DFT results

Crystal, Symmetry, Functional, Result, observed
C15 Fe2Zr, -, B3LYP, spin moment of Zr 0.86 μB; spin moment of Fe 2.85 μB, "ordered moment = -0.32 μB (single crystal, for Zr, 4.2 K, polarized and unpolarized neutron diffraction), ordered moment = 1.56 μB (MgCu2 type, for Fe)"
Cl3Zr, P63/mcm, r2SCANh, spin moment of Zr 0.26 μB, -
C15 Co2Zr, Fd-3m, rVV10, spin moment of Zr 0.04 μB; spin moment of Co 0.21 μB, -
Au2Zr, I4/mmm, vdW-DF-cx, spin moment of Zr 0.00 μB, -
Zr3Al, Pm-3m, MS2, spin moment of Zr 0.00 μB, -